DFT results

Task: estimate the r2SCAN+rVV10 result for α-ThSi2-type LaSi$_2$.
Answer: lattice constant a 4.360 Å and c-axis lattice parameter 13.666 Å
When it is measured, a = 4.27, c = 13.74 Å (ThSi2 type).

Q: What does vdW-DF3-opt2 give for WB4 (P63/mmc)?
A: The lattice constant a is 2.947 Å and the c-axis lattice parameter is 10.985 Å.

Q: What does r²SCAN give for Cd4P2I3 (Pbca)?
A: The lattice constant a is 12.710 Å, the unit-cell parameter b is 13.050 Å and the c-axis lattice parameter is 12.805 Å.
Experiment gives Cd4P2I3 (Pbca) a = 12.654, b = 12.89, c = 12.725 Å (diffraction, on the paper's own axes).

Q: What does vdW-DF-cx give for K$_3$SmGa$_3$B$_{12}$S$_{12}$I (P6$_3$22, hexagonal)?
A: The lattice constant a is 12.885 Å and the c-axis lattice parameter is 9.243 Å.
In experiments on K3SmGa3B12S12I (P6322), a = 12.921, c = 9.318 Å (293 K, diffraction).

Task: estimate the PBE+D3 result for Na3Sn2ClF6 (R-3c).
Answer: lattice constant a 5.742 Å and c-axis lattice parameter 43.148 Å
In the lab, Na3Sn2ClF6 (R-3c) shows a = 5.741, c = 43.503 Å (296 K, X-ray diffraction).

Q: What does vdW-DF2 give for Na$_2$SrGeS$_4$ (R3c, rhombohedral)?
A: The lattice constant a is 24.105 Å and the c-axis lattice parameter is 7.117 Å.
Experimentally, it has a = 23.543, c = 6.946 Å (296 K, diffraction).

Task: estimate the GGA-PBE result for half-Heusler GdPdBi.
Answer: lattice constant a 6.779 Å
Measurements on it find a = 6.68 Å (single crystal, XRD on crystal facets).

Task: estimate the revTPSS result for L21 Ni$_2$TaAl.
Answer: lattice constant a 5.916 Å
In the lab, Ni2TaAl (Fm-3m) shows a = 5.949 Å (Cu2MnAl type).

Task: estimate the r²SCAN result for rock-salt BaTe.
Answer: lattice constant a 7.063 Å
Experiment gives BaTe (Fm-3m) a = 6.99 Å (powder, X-ray diffraction).

Task: estimate the RPBE result for Rb$_2$AgVS$_4$ (Fddd, orthorhombic).
Answer: lattice constant a 5.950 Å, unit-cell parameter b 14.251 Å and c-axis lattice parameter 24.779 Å
Measurements on it find a = 5.82, b = 13.359, c = 23.184 Å (diffraction, on the paper's own axes).

Task: estimate the r2SCAN+D3 result for L12 ScPt$_3$ (Pm$\bar{3}$m, cubic).
Answer: lattice constant a 3.957 Å
When it is measured, a = 3.954 Å (diffraction).

Q: What does HSE give for K$_2$SiO$_3$ (P2$_1$/c, monoclinic) (remark: it relaxed far from the starting structure)?
A: The lattice constant a is 6.265 Å, the unit-cell parameter b is 13.208 Å, the c-axis lattice parameter is 15.779 Å and the unit cell parameter beta is 108.14 degrees.

Task: estimate the rVV10 result for stannite Cu$_2$CdSnSe$_4$ (I$\bar{4}$2m, tetragonal).
Answer: lattice constant a 5.951 Å and c-axis lattice parameter 11.676 Å
When it is measured, a = 5.825, c = 11.389 Å (295 K, powder XRD).

Task: estimate the AM05 result for B1 KI.
Answer: lattice constant a 7.148 Å
When it is measured, a = 7.05 Å (298 K).

Q: What does r2SCANh give for KNb$_3$O$_8$ (Cmcm, orthorhombic)?
A: The lattice constant a is 3.787 Å, the unit-cell parameter b is 21.332 Å and the c-axis lattice parameter is 8.935 Å.
In experiments on it, a = 3.799, b = 21.16, c = 8.903 Å (diffraction, on the paper's own axes).

Task: estimate the revPBE+D3 result for HoVO$_4$ (I4$_1$/amd, tetragonal).
Answer: lattice constant a 7.115 Å and c-axis lattice parameter 6.281 Å
Measurements on HoVO4 (I41/amd) find a = 7.122, c = 6.289 Å (tetragonal zircon type, 300 K, powder XRD).

Q: What does r2SCAN0 give for TeI4 (I41/amd)?
A: The lattice constant a is 17.483 Å and the c-axis lattice parameter is 12.009 Å.
Experimentally, it has a = 16.12, c = 11.2 Å (tetragonal, X-ray diffraction).

Q: What does GGA-PBEsol give for CsOH (Cmc21)?
A: The lattice constant a is 4.303 Å, the unit-cell parameter b is 11.125 Å and the c-axis lattice parameter is 4.383 Å.

Q: What does BLYP give for BaMgF$_4$ (Cmc2$_1$, orthorhombic)?
A: The lattice constant a is 4.172 Å, the unit-cell parameter b is 15.070 Å and the c-axis lattice parameter is 5.971 Å.
Experiment gives BaMgF4 (Cmc21) a = 4.129, b = 14.513, c = 5.818 Å (295 K, powder X-ray diffraction, on the paper's own axes).

Task: estimate the r²SCAN result for NaInSe$_2$ (R$\bar{3}$m, rhombohedral).
Answer: lattice constant a 3.995 Å and c-axis lattice parameter 20.933 Å
Experiment gives it a = 3.972, c = 20.89 Å (diffraction).

Task: estimate the MS2 result for V$_2$AlC MAX phase (P6$_3$/mmc, hexagonal).
Answer: lattice constant a 2.885 Å and c-axis lattice parameter 13.063 Å
When it is measured, a = 2.913, c = 13.14 Å (H phase (Cr2AlC type)).

Task: estimate the revPBE+D3 result for Fe$_2$MnGa (Fm$\bar{3}$m, cubic).
Answer: lattice constant a 5.629 Å

Q: What does revPBE+D3 give for EuB$_6$ (Pm$\bar{3}$m, cubic)?
A: The lattice constant a is 4.116 Å.
Experimentally, EuB6 (Pm-3m) has a = 4.185 Å (cubic).

Q: What does LAK give for NbF5 (C2/m)?
A: The lattice constant a is 9.358 Å, the unit-cell parameter b is 14.189 Å, the c-axis lattice parameter is 4.862 Å and the unit cell parameter beta is 98.96 degrees.
When NbF5 (C2/m) is measured, a = 9.627, b = 14.456, c = 5.128 Å (293 K, powder XRD, on the paper's own axes).

Task: estimate the r2SCAN+D3 result for filled skutterudite LaFe$_4$Sb$_{12}$.
Answer: lattice constant a 9.108 Å
Measurements on it find a = 9.139 Å.

Q: What does r2SCAN+D4 give for ZnCr2O4 (Fd-3m)?
A: The lattice constant a is 8.300 Å.
In the lab, it shows a = 8.327 Å (spinel, X-ray diffraction).

Q: What does revPBE give for Sn4As3 (R-3m)?
A: The lattice constant a is 4.177 Å and the c-axis lattice parameter is 37.243 Å.
When it is measured, a = 4.09, c = 36.06 Å (laitakarite type).

Task: estimate the HSE result for Li2SiO3 (Cmc21).
Answer: lattice constant a 9.361 Å, unit-cell parameter b 5.377 Å and c-axis lattice parameter 4.675 Å
As measured, it has a = 9.36, b = 5.395, c = 4.675 Å (diffraction, on the paper's own axes).

Task: estimate the MS2 result for α-Fe2O3 (R-3c).
Answer: lattice constant a 4.831 Å and c-axis lattice parameter 13.056 Å
Experimentally, it has a = 5.035, c = 13.824 Å (hematite, powder XRD Rietveld).

Q: What does vdW-DF-cx give for Tl$_2$CdSnSe$_4$ (I$\bar{4}$2m, tetragonal)?
A: The lattice constant a is 7.970 Å and the c-axis lattice parameter is 6.861 Å.
Measurements on it find a = 8.049, c = 6.857 Å (polycrystal, powder X-ray diffraction).

Q: What does BEEF-vdW give for cubic perovskite CsCaCl$_3$?
A: The lattice constant a is 5.524 Å.
When it is measured, a = 5.396 Å (perovskite).

Q: What does LAK give for hcp Y (P6$_3$/mmc, hexagonal)?
A: The lattice constant a is 3.689 Å and the c-axis lattice parameter is 5.976 Å.
In the lab, it shows a = 3.648, c = 5.732 Å (α-Y, Mg type).